DFT results

sodium lithium aluminum selenide NaLiAl2Se4 [C222_1]; GGA-PBEsol; bulk modulus B_0: 27 GPa
Fe-Co-Pt compound Fe5Co3Pt2 [R-3m]; EAM (force field); bulk modulus B_0: 227 GPa
zirconium tungsten tantalum silicide Zr2WTaSi4 [Pm]; SevenNet-0 (machine-learned potential); bulk modulus B_0: 166 GPa
YInOSe [R3m]; MACE-MPA-0 (machine-learned potential); bulk modulus B_0: 51 GPa
CaYAl8 [Cmmm]; PET-OMat-S (machine-learned potential); bulk modulus B_0: 62 GPa
In3SbP2 [Cc]; MACE-MPA-0+D3(BJ) (machine-learned potential); bulk modulus B_0: 61 GPa
TaW2CN2 [P3m1]; PET-OMat-S (machine-learned potential); bulk modulus B_0: 350 GPa
indium gallium aluminum phosphide InGaAlP3 [P3m1], on the lattice of InGaAlAs3; GGA-PBEsol; bulk modulus B_0: 45 GPa
face-centered cubic Pd; SCAN; bulk modulus B_0: 200 GPa [observed: bulk modulus 189 GPa (fcc)]
Pt2MgCoO4 [P2/m]; MACE-MPA-0 (machine-learned potential); bulk modulus B_0: 130 GPa
Ni [Fm-3m]; GGA-PBEsol; bulk modulus B_0: 230 GPa [observed: bulk modulus 187.6 GPa (0 K)]
zincblende YN; GGA-PBE; bulk modulus B_0: 112 GPa
Sc-Hf-Mn compound ScHfMn4 [F-43m]; PET-OMat-S (machine-learned potential); bulk modulus B_0: 133 GPa
Fe-Ni compound Fe4Ni [I4/mmm]; PET-OMat-S (machine-learned potential); bulk modulus B_0: 143 GPa [observed: Fe0.8Ni0.2 (alloy, ε (hcp), P63/mmc): bulk modulus 171.8 GPa (high-pressure phase, extrapolated to zero pressure, diamond-anvil XRD)]
CaLa2TiO6 [P21/c]; MACE-MPA-0 (machine-learned potential); bulk modulus B_0: 139 GPa
palladium mercury carbide Pd3HgC [Pm-3m]; GGA-PBE; bulk modulus B_0: 165 GPa
In2TeSe [R3m]; rev-vdW-DF2; bulk modulus B_0: 24 GPa
L12 Ir3Sc [Pm-3m]; DFT-LDA; bulk modulus B_0: 292 GPa
Ga4P3As [Cm]; GFN1-xTB (tight binding); bulk modulus B_0: 66 GPa
hcp Pb; GGA-PBEsol; bulk modulus B_0: 46 GPa [observed: bulk modulus 46.63 GPa (hcp, high-pressure phase, extrapolated to zero pressure, diamond anvil XRD)]
rutile GeO2 [P4_2/mnm]; GGA-PBEsol; bulk modulus B_0: 229 GPa [observed: bulk modulus 265 GPa (rutile type, K' fixed at 4, high-pressure X-ray diffraction)]
barium strontium zirconium oxide BaSrZr2O6 [Amm2]; rigid-ion Morse (force field) (remark: doubtful); bulk modulus B_0: 181 GPa
ZnBaC2O6 [R-3m]; MACE-MPA-0 (machine-learned potential); bulk modulus B_0: 74 GPa
NaCuI2O6 [Pc]; MACE-MPA-0 (machine-learned potential); bulk modulus B_0: 19 GPa
MnNi2Co [P3m1]; PET-OMat-S (machine-learned potential); bulk modulus B_0: 146 GPa
lutetium gallium scandium selenide Lu2GaScSe6 [P-6m2]; MACE-MPA-0 (machine-learned potential); bulk modulus B_0: 57 GPa
hafnium ruthenium iridium oxide HfRu2IrO8 [P2/m]; SevenNet-l3i5 (machine-learned potential); bulk modulus B_0: 251 GPa
Li-Na-Pb compound Li2NaPb [Fm-3m]; DFT-LDA; bulk modulus B_0: 28 GPa
InGaPAs [Pmm2]; MACE-MPA-0 (machine-learned potential); bulk modulus B_0: 64 GPa
Ta5NbN3 [Cm]; MACE-MPA-0 (machine-learned potential); bulk modulus B_0: 298 GPa
ZrTa3Si4 [Cmc21]; MACE-MPA-0 (machine-learned potential); bulk modulus B_0: 179 GPa
K2PtCl6-type WRb2Cl6; GGA-PBE; bulk modulus B_0: 10 GPa